DFT results

Crystal; Space group; Case; Method; Mean atomic volume [A^3/atom]; measured
Sc2Te3; C2/c, No. 15; at 2 GPa; PET-OMAD-S (machine-learned potential); 27.3; Sc2Te3 (Fddd) at ambient pressure: volume 29.41 Å³/atom (298 K, diffraction)